Calculated properties

Q: What does HSE06 give for SnGa2MgN4 (space group I-42m)?
A: The volume is 12.5 Å³/atom.

Task: estimate the r²SCAN result for Mo2Ti4Si5 (space group Ibam).
Answer: volume 14.7 Å³/atom

Q: What does r²SCAN give for WTbO4Br (space group P-1)?
A: The volume is 18.0 Å³/atom.

Task: estimate the r²SCANh result for Al8Ga7BiAg16S32 (space group I-4).
Answer: volume 21.7 Å³/atom

Q: What does r²SCAN+rVV10 give for wurtzite TlAs?
A: The volume is 30.2 Å³/atom.

Task: estimate the r²SCANh result for ordered Ge2.75Si0.25N4 (space group Pm).
Answer: volume 12.1 Å³/atom

Q: What does r²SCAN give for spinel cobalt orthogermanate?
A: The volume is 10.3 Å³/atom.

Task: estimate the r²SCAN result for Sr2Ta2O7 (space group Cmcm).
Answer: volume 14.0 Å³/atom
As measured, Sr2Ta2O7 (Cmc21) has a volume of 13.84 Å³/atom (diffraction).

Task: estimate the r²SCAN+rVV10 result for monoclinic zinc metasilicate pyroxene.
Answer: volume 10.9 Å³/atom
Experiment gives it a volume of 11.05 Å³/atom (diffraction).

Task: estimate the HSE06 result for InMgAgSe3 (space group Cm).
Answer: volume 27.7 Å³/atom

Task: estimate the r²SCAN result for ZrGd3O (space group Pm-3m).
Answer: volume 23.6 Å³/atom

Task: estimate the r²SCAN+rVV10 result for Nd2InTe (space group R-3m).
Answer: volume 32.0 Å³/atom